compound, symmetry, system, experiment, theory, remark, result
Cu4InBi, P-6m2, 8 GPa, -, r2SCAN meta-GGA, -, a-axis lattice constant 4.433 Å; c-axis length 5.431 Å; mass density 10.38 g cm⁻³; average nearest-neighbor distance 2.528 Å; minimum distance from In to its nearest neighbors 2.559 Å; maximum distance from In to its first-shell neighbors 2.841 Å
ScIn2GaN4, Cmmm, under biaxial strain of -1.2% in the (001) plane, -, DFT (PBE), -, a-axis lattice constant 6.382 Å; cell length b 12.78 Å; c-axis length 4.653 Å; mass density 7.009 g cm⁻³; average nearest-neighbor distance 2.215 Å; minimum distance from In to its nearest neighbors 2.252 Å
ScCu2, I4/mmm, -, -, DFT (PBEsol), -, a-axis lattice constant 3.254 Å; c-axis length 8.259 Å; mass density 6.535 g cm⁻³; average nearest-neighbor distance 2.644 Å
InGa2P3, I-4m2, under biaxial strain of +0.75% in the (110) plane, -, DFT (PBEsol), -, a-axis lattice constant 3.940 Å; c-axis length 16.95 Å; mass density 4.383 g cm⁻³; average nearest-neighbor distance 2.400 Å; minimum distance from In to its nearest neighbors 2.520 Å; maximum distance from In to its first-shell neighbors 2.520 Å
TaNb3As2P2, Cm, -, -, DFT (PBEsol), -, a-axis lattice constant 11.95 Å; cell length b 3.360 Å; c-axis length 6.789 Å; mass density 8.533 g cm⁻³; average nearest-neighbor distance 2.541 Å; lattice parameter β (conventional cell) 106.5 °
GeBi2Sb2Te7, P-3m1, -1.5% uniaxial strain along [11-20], -, rev-vdW-DF2, -, a-axis lattice constant 4.340 Å; c-axis length 23.99 Å; mass density 6.971 g cm⁻³; average nearest-neighbor distance 3.051 Å; minimum distance from Sb to its nearest neighbors 3.021 Å; maximum distance from Sb to its first-shell neighbors 3.197 Å
La5Mn4AuAl15, I4mm, -, -, DFT (PBE), -, a-axis lattice constant 4.312 Å; c-axis length 55.97 Å
HfZrN, Cmmm, -, -, DFT (PBE), -, a-axis lattice constant 7.545 Å; cell length b 7.685 Å; c-axis length 3.280 Å; mass density 9.910 g cm⁻³; average nearest-neighbor distance 2.247 Å; minimum distance from Zr to its nearest neighbors 2.269 Å
Ge3Si7, Cm, under biaxial strain of -1% in the (100) plane, -, DFT (PBE), -, a-axis lattice constant 13.03 Å; cell length b 3.889 Å; c-axis length 9.526 Å; mass density 3.260 g cm⁻³; average nearest-neighbor distance 2.375 Å; minimum distance from Ge to its nearest neighbors 2.402 Å
K2AgVSe4, Fddd, under biaxial strain of -1% in the (001) plane, "K2AgVSe4 (Fddd): a = 5.972, b = 13.302, c = 23.099 Å (diffraction, on the paper's own axes)", DFT (PBEsol), -, a-axis lattice constant 5.817 Å; cell length b 13.05 Å; c-axis length 23.06 Å; mass density 4.196 g cm⁻³; average nearest-neighbor distance 2.583 Å; minimum distance from V to its nearest neighbors 2.303 Å
Pb2ZrTiO6, Amm2, -, -, DFT (PBEsol), -, a-axis lattice constant 4.021 Å; cell length b 8.008 Å; c-axis length 8.367 Å; mass density 8.006 g cm⁻³; average nearest-neighbor distance 2.039 Å; minimum Pb–neighbor distance d_min 2.446 Å
W2SeTe3, P3m1, "P3m1 site ordering, fraction of unlike pairs = 7%", -, rev-vdW-DF2, -, a-axis lattice constant 3.475 Å; c-axis length 13.86 Å; mass density 9.502 g cm⁻³; average nearest-neighbor distance 2.677 Å
Mn6IrPd, P-6m2, +0.8% uniaxial strain along [0001], -, DFT (PBE), -, a-axis lattice constant 5.185 Å; c-axis length 4.062 Å; mass density 11.03 g cm⁻³; average nearest-neighbor distance 2.429 Å; minimum distance from Ir to its nearest neighbors 2.596 Å; maximum distance from Ir to its first-shell neighbors 2.598 Å
Sc3In2N5, C2/m, uniaxial strain ∥ [001]: -2.25%, -, DFT (PBE), -, a-axis lattice constant 10.67 Å; cell length b 3.273 Å; c-axis length 7.778 Å; mass density 6.051 g cm⁻³; average nearest-neighbor distance 2.246 Å; minimum distance from N to its nearest neighbors 2.221 Å
LaScAl2O6, Imm2, -, -, DFT (PBEsol), -, a-axis lattice constant 5.291 Å; cell length b 7.399 Å; c-axis length 5.216 Å; mass density 5.429 g cm⁻³; average nearest-neighbor distance 1.958 Å
CrNiSb, P-62m, -, -, DFT (PBEsol), -, a-axis lattice constant 6.445 Å; c-axis length 3.876 Å; mass density 8.305 g cm⁻³; average nearest-neighbor distance 2.551 Å; minimum distance from Sb to its nearest neighbors 2.473 Å; maximum distance from Sb to its first-shell neighbors 2.738 Å
Ti4CN3, Cmmm, uniaxial strain ∥ [001]: +3.6%, -, DFT (PBE), -, a-axis lattice constant 5.988 Å; cell length b 8.491 Å; c-axis length 3.125 Å; mass density 5.130 g cm⁻³; average nearest-neighbor distance 2.120 Å; minimum distance from N to its nearest neighbors 2.123 Å
germanium carbide, R-3m, 6 GPa, -, PBE+D3(BJ), doubtful, a-axis lattice constant 3.210 Å; c-axis length 18.07 Å; average nearest-neighbor distance 1.853 Å; minimum distance from Ge to its nearest neighbors 1.853 Å; maximum distance from Ge to its first-shell neighbors 1.853 Å
Sr2SnZrO6, P4/mmm, 9 GPa, -, DFT (PBEsol), -, a-axis lattice constant 5.675 Å; c-axis length 4.039 Å; mass density 6.143 g cm⁻³; average nearest-neighbor distance 2.170 Å; minimum distance from O to its nearest neighbors 1.994 Å; maximum distance from O to its first-shell neighbors 2.020 Å
Pb3ZrTi2O9, Pmm2, -4.5% biaxial strain in the (010) plane, -, DFT (PBEsol), -, a-axis lattice constant 3.785 Å; cell length b 12.18 Å; c-axis length 4.079 Å; mass density 8.411 g cm⁻³; average nearest-neighbor distance 2.019 Å; minimum distance from Zr to its nearest neighbors 1.926 Å
TaNbVN3, P3m1, uniaxial strain ∥ [1-100]: +1%, -, DFT-LDA, -, a-axis lattice constant 2.877 Å; c-axis length 8.296 Å; mass density 10.31 g cm⁻³; average nearest-neighbor distance 2.137 Å; minimum distance from V to its nearest neighbors 2.085 Å; maximum distance from V to its first-shell neighbors 2.104 Å
Al3NSb2, P3m1, -3.6% biaxial strain in the (0001) plane, -, DFT (PBE), -, a-axis lattice constant 3.831 Å; c-axis length 10.32 Å; mass density 4.284 g cm⁻³; average nearest-neighbor distance 2.291 Å; minimum distance from N to its nearest neighbors 1.873 Å; maximum distance from N to its first-shell neighbors 1.873 Å
Ru5Rh, C2/m, -, -, r2SCAN meta-GGA, -, a-axis lattice constant 13.93 Å; cell length b 2.680 Å; c-axis length 4.645 Å; mass density 12.35 g cm⁻³; average nearest-neighbor distance 2.651 Å; lattice parameter β (conventional cell) 109.5 °
PZT 60/40, R3m, under biaxial strain of +1.2% in the (0001) plane, -, DFT (PBE), -, a-axis lattice constant 5.882 Å; c-axis length 36.04 Å; mass density 7.592 g cm⁻³; average nearest-neighbor distance 2.079 Å; minimum distance from O to its nearest neighbors 1.879 Å; maximum distance from O to its first-shell neighbors 2.452 Å